Computed values

formula & symmetry & system & method & remark & highest optical phonon frequency at Γ [cm^-1] & measured \\
\hline
PtFe & Pm-3m, No. 221 & - & DFT-PBEsol & not the ground state; without LO-TO splitting & 172 & - \\
ordered W0.5Mo0.5Se2 & Pmmn, No. 59 & - & r2SCAN+D3(BJ)-ATM & without LO-TO splitting & 343 & - \\
Al2NP & R3m & -2.4% biaxial strain in the (0001) plane & DFT-PBEsol & without LO-TO splitting & 642 & - \\
ordered MgS0.5Te0.5 & P-4m2, No. 115 & - & LDA+U & without LO-TO splitting & 315 & - \\
In3Al2As3Bi2 & R3m, No. 160 & - & PET-OMat-S (machine-learned potential) & without LO-TO splitting & 329 & - \\
ordered CsCl0.5Br0.5 & P4/mmm, No. 123 & +3.6% isotropic strain within the (001) plane & DFT (LDA) & without LO-TO splitting & 127 & - \\
half-Heusler TiCoSb & F-43m, No. 216 & at a pressure of 6 GPa & rev-vdW-DF2 & without LO-TO splitting & 271 & TiCoSb (half-Heusler, F-43m) at ambient pressure: highest zone-centre phonon = 264 cm⁻¹ (300 K, Raman spectroscopy) \\
ordered PbSe0.25S0.75 & Pm-3m, No. 221 & +2.4% biaxial strain in (001), no Poisson relaxation & PET-OMat-S (machine-learned potential) & without LO-TO splitting & 103 & - \\
HfN & P63/mmc & -1% biaxial strain in the (0001) plane & DFT-PBE & without LO-TO splitting & 641 & - \\
K2S & Fm-3m & - & r2SCAN+D3(BJ) & without LO-TO splitting & 179 & - \\
ordered Ge0.75Si0.25 & P63mc, No. 186 & -2.4% biaxial strain in (0001), no Poisson relaxation & Tersoff (force field) & without LO-TO splitting & 458 & - \\
TiTaAl4 & F222, No. 22 & - & EAM (force field) & without LO-TO splitting & 294 & - \\
zincblende GaN & F-43m, No. 216 & - & DFT-PBEsol & without LO-TO splitting & 536 & highest zone-centre phonon = 552 cm⁻¹ \\
rutile (TiO2) & - & -1.5% isotropic strain within the (001) plane & DFT-PBEsol & without LO-TO splitting & 825 & unstrained TiO2 (rutile, P42/mnm): highest zone-centre phonon = 826 cm⁻¹ (Raman-active B2g mode) \\
Ga2AlP3 & P3m1, No. 156 & +2% biaxial strain in (0001), no Poisson relaxation & CHGNet 0.3.0 (machine-learned potential) & without LO-TO splitting & 296 & - \\
Hf6C5 & C2/m, No. 12 & - & SevenNet-0 (machine-learned potential) & without LO-TO splitting & 684 & - \\